orthorhombic Zr2Ti2SiGe [Imma, orthorhombic] | DFT-PBEsol | volume: 17 Å³/atom
trigonal intermetallic LaGa3Al2 [P-3m1, trigonal] | DFT-PBEsol (remark: doubtful) | ħω_p,ab: 5.565 eV | orientationally averaged ρλ figure of merit: 18.83 10⁻¹⁶ Ω m²
AuCuIn2O4 [P-6m2], at 4 GPa | DFT-r2SCAN | volume: 14 Å³/atom
Sc2S3 [R-3c], +1.6% biaxial strain in the (11-20) plane | DFT-HSE06 | computed minimum direct band gap: 2.751 eV [lab value: unstrained Sc2S3 (Fddd): band gap = 2.78 eV]
Ge3Si5 [P-4m2] | HSE12s | computed Eg: 1.0 eV
Ba2RuZnO6 [Fm-3m], +2% uniaxial strain along [111], other dimensions held | DFT-r2SCAN (remark: not the ground state) | mean nearest-neighbour (NN) spacing: 2.138 angstrom | minimum distance from O to its nearest neighbors: 1.935 angstrom | longest O–X distance (X = first-shell neighbor): 2.126 angstrom
trigonal potassium tantalum bismuth oxide K3Ta2BiO9 [P-3m1, trigonal], biaxially strained by +0.75% in the (0001) plane | DFT-HSE06 | computed Eg: 3.0 eV
1T-TaSe2 | HSE06+D3(BJ) | volume: 20 Å³/atom [lab value: TaSe2 (P63/mmc): volume = 21.67 Å³/atom (diffraction)]